Ru, at 4 GPa / GFN1-xTB (tight binding) / c44: 142.2 GPa; vs experiment: Ru (P63/mmc) at ambient pressure: C44 181 GPa
YSc2In2N5 (space group R-3m, no. 166) / MACE-MPA-0+D3(BJ) (machine-learned potential) / c44: 99.84 GPa / Poisson's ratio (Hill): 0.247 / isotropic aggregate V_P: 7.051 km/s / transverse acoustic velocity v_T in polycrystalline form: 4.088 km/s / Debye temperature Θ_D from the average sound velocity: 583.8 K
PbSnO2Se (space group P4/mmm) / PET-OMat-S (machine-learned potential) / c44: 23.94 GPa
Sc4In3N7 (space group R-3m, no. 166), ordered R-3m structure with 14% unlike-atom pairs / PET-OMAD-S (machine-learned potential) / c44: 109.2 GPa / Poisson's ratio (Hill): 0.233 / isotropic aggregate V_P: 7.531 km/s / transverse acoustic velocity v_T in polycrystalline form: 4.444 km/s / Debye temperature Θ_D from the average sound velocity: 644.9 K
W (space group Im-3m) / WC / c44: 148.1 GPa / Poisson's ratio (Hill): 0.293 / isotropic aggregate V_P: 5.231 km/s / transverse acoustic velocity v_T in polycrystalline form: 2.833 km/s / Debye temperature Θ_D from the average sound velocity: 374.9 K; vs experiment: C44 151 GPa (bcc, single crystal, 298 K), Poisson's ratio 0.284 (bcc), longitudinal speed of sound 5410 m/s, transverse speed of sound 2870 m/s (bcc), Debye temperature 400 K (bcc)
WS3 (space group P4/nmm) / PET-OMAD-S (machine-learned potential) (remark: doubtful: it relaxed to a cell whose proportions differ from the given one's by over 8%) / c44: 0.39 GPa / Poisson's ratio (Hill): 0.289
Sn2Si5 (space group R3m, no. 160) / PET-OMAD-S (machine-learned potential) / c44: 29.44 GPa
GeSiS4 (space group I-4) / MACE-MPA-0+D3(BJ) (machine-learned potential) / c44: 30.38 GPa / Poisson's ratio (Hill): 0.234 / isotropic aggregate V_P: 4.550 km/s / transverse acoustic velocity v_T in polycrystalline form: 2.681 km/s / Debye temperature Θ_D from the average sound velocity: 314.4 K
Li2TaNbO6 (space group R-3, no. 148) / PET-OMat-S (machine-learned potential) / c44: 113.6 GPa / Poisson's ratio (Hill): 0.220 / isotropic aggregate V_P: 6.779 km/s / transverse acoustic velocity v_T in polycrystalline form: 4.063 km/s / Debye temperature Θ_D from the average sound velocity: 602.6 K
B2 AuZn (space group Pm-3m, no. 221) / PBEsol / c44: 57.61 GPa / melting temperature T_m: 851.3 K / Poisson's ratio (Hill): 0.421; vs experiment: C44 66.6 GPa (single crystal, 0 K, resonant ultrasound spectroscopy), melting point 760 °C
AgLiTaNbO6 (space group R3, no. 146) / SevenNet-l3i5 (machine-learned potential) / c44: 24.06 GPa / Poisson's ratio (Hill): 0.342 / isotropic aggregate V_P: 4.659 km/s / transverse acoustic velocity v_T in polycrystalline form: 2.281 km/s / Debye temperature Θ_D from the average sound velocity: 333.1 K
CdHgZn2Se4 (space group P3m1, no. 156) / PET-OMAD-S (machine-learned potential) / c44: 17.12 GPa
CdZnSSe (space group R3m, no. 160) / Stillinger-Weber (force field) / c44: 34.41 GPa
WN (space group P63/mmc) / PET-OMat-S (machine-learned potential) / c44: 205.7 GPa
Hg2SeTe (space group P3m1) / PBE (remark: doubtful) / c44: 10.32 GPa / Poisson's ratio (Hill): 0.356 / isotropic aggregate V_P: 2.670 km/s / transverse acoustic velocity v_T in polycrystalline form: 1.264 km/s / Debye temperature Θ_D from the average sound velocity: 130.4 K
RuNiCu2 (space group R3m, no. 160) / MACE-MPA-0 (machine-learned potential) / c44: 66.14 GPa / Poisson's ratio (Hill): 0.319 / isotropic aggregate V_P: 5.328 km/s / transverse acoustic velocity v_T in polycrystalline form: 2.748 km/s / Debye temperature Θ_D from the average sound velocity: 396.0 K
AgCuCl2 (space group P4/mmm, no. 123) / SevenNet-l3i5 (machine-learned potential) / c44: 8.31 GPa / Poisson's ratio (Hill): 0.436 / isotropic aggregate V_P: 3.469 km/s / transverse acoustic velocity v_T in polycrystalline form: 1.171 km/s / Debye temperature Θ_D from the average sound velocity: 146.4 K
Zr3Mo3Si2 (space group R32, no. 155) / PET-OMAD-S (machine-learned potential) / c44: 87.73 GPa
Sb (space group P6/mmm, no. 191) / PET-OMAD-S (machine-learned potential) / c44: 7.39 GPa / Poisson's ratio (Hill): 0.395 / isotropic aggregate V_P: 3.418 km/s / transverse acoustic velocity v_T in polycrystalline form: 1.424 km/s / Debye temperature Θ_D from the average sound velocity: 157.9 K; vs experiment: Sb (R-3m): transverse speed of sound 1800 m/s (295 K), Debye temperature 211 K (low-temperature value); Sb (rhombohedral, R-3m): Poisson's ratio 0.33 (polycrystal, derived from measured elastic moduli), longitudinal speed of sound 3140 m/s, or 3.14 km/s (293 K)
WSiO4 (space group I4_1md, no. 109) / MACE-MPA-0 (machine-learned potential) / c44: 83.29 GPa / Poisson's ratio (Hill): 0.339 / isotropic aggregate V_P: 6.443 km/s / transverse acoustic velocity v_T in polycrystalline form: 3.178 km/s / Debye temperature Θ_D from the average sound velocity: 490.3 K
CdZn5Se6 (space group P3m1), on the lattice of CdZn5S6 / Stillinger-Weber (force field) / c44: 53.94 GPa
LuAuPF (space group R3m, no. 160) / PET-MAD-S 1.6 (machine-learned potential) / c44: 31.28 GPa / Poisson's ratio (Hill): 0.360 / isotropic aggregate V_P: 4.471 km/s / transverse acoustic velocity v_T in polycrystalline form: 2.092 km/s / Debye temperature Θ_D from the average sound velocity: 276.2 K
In2SeS (space group R3m, no. 160) / PET-MAD-S 1.6+D3(BJ) (machine-learned potential) / c44: 10.15 GPa / Poisson's ratio (Hill): 0.275
BeZnSeTe (space group P3m1, no. 156) / WC (remark: doubtful) / c44: 24.17 GPa / Poisson's ratio (Hill): 0.308 / isotropic aggregate V_P: 4.486 km/s / transverse acoustic velocity v_T in polycrystalline form: 2.363 km/s / Debye temperature Θ_D from the average sound velocity: 277.8 K